Simulation summary

Crystal, Space group, Case, Functional, Remark, Result, measured
InSbSSe2, P3m1, "sheet, 1 layer", HSEsol, doubtful, ionization potential (IP) 5.68 eV, -
TiMoReS6, -, "neutral Mo-on-S antisite (next to 1 Re and 2 Ti) in a sheet, 27-atom cell", optB88-vdW, -, density of states within about 0.4 eV of the Fermi energy 0.159 states/eV per atom, -
Rb2GeAs2, "Ibam, orthorhombic", "neutral vacancy on the arsenic sublattice (V_As), cell size N_atoms = 30", r2SCAN+D3(BJ), -, M_tot per cell 1 μ_B; largest atomic spin magnetic moment 0.170 μ_B, -
SrNb2O6, P-31m, -, B1WC, -, calculated band-gap energy 5.29 eV, "SrNb2O6 (P21/c): band gap 4.18 eV (powder, UV-vis diffuse reflectance absorption edge)"
Ti2VSi2Ge, "Cmmm, orthorhombic", -, DFT (r2SCAN), -, unit-cell parameter a 3.551 Å; lattice parameter b 4.314 Å; cell length c 11.20 Å, -
Mg5ZnGa4, "P4/mmm, tetragonal", -, DFT-PBEsol, -, bulk modulus B_0 51 GPa, -
BaNiSi, "P4/nmm, tetragonal", -, MACE-MPA-0 (machine-learned potential), -, ΔE_f -0.47 eV atom⁻¹, -
Sc3Au2Ga4, "C2/m, monoclinic", "silicon on the gallium site (Si_Ga) (next to 1 Au and 2 Ga), 1 of 16 replaced", DFT (LDA), doubtful: it includes the strain energy of another functional's geometry, ΔE_sub 0.03 eV, -
Zr2MoCu, "Fm-3m, cubic", "vanadium on the molybdenum site, 1 of 8 replaced", HISS, -, density of states within about 0.4 eV of the Fermi energy 0.580 states/eV per atom; spin polarization P close to the Fermi level -2.34 %; largest atomic spin magnetic moment 2.824 μ_B, -
Ta3Ru4Al (110) surface, "P4/mmm, tetragonal", 4.3 Å slab, DFT (r2SCAN), -, calculated band-gap energy 0.00 eV, -
TiGeTe4, -, "neutral vacancy on the titanium sublattice (V_Ti) in a sheet, 36-atom supercell, referenced to the pure elements", hybrid DFT (HSE06), doubtful: it includes the strain energy of another functional's geometry, energy of formation 4.67 eV, -
LaNi2In (11-20) surface, "R-3m, rhombohedral", 4.4 Å slab, DFT (r2SCAN), "doubtful: the average over energy may be far from the value at the Fermi level itself, and can even change the other way", density of states within about 0.2 eV of the Fermi energy 0.843 states/eV per atom, -
ScBi2AlO6, "P21/c, monoclinic", "lead on the bismuth site (Pb_Bi), 1 of 8 replaced", DFT (r2SCAN), -, ΔE_sub 0.92 eV, -
CsKPdH2 (110) surface, "I4mm, tetragonal", 6.0 Å slab, HLE17, -, ionization potential (IP) 3.36 eV, -
Ni6InSb, P-6m2, "neutral Ni vacancy (site 1 of 2), 24-atom cell, from the pure elements", r2SCAN+rVV10, -, energy of formation 0.79 eV, -
Ag2WSe4, -, "vanadium on the tungsten site in a sheet, 1 of 4 replaced", N12-SX, -, calculated widest DOS gap near the Fermi level E_F 1.365 eV; largest atomic spin magnetic moment 0.097 μ_B, -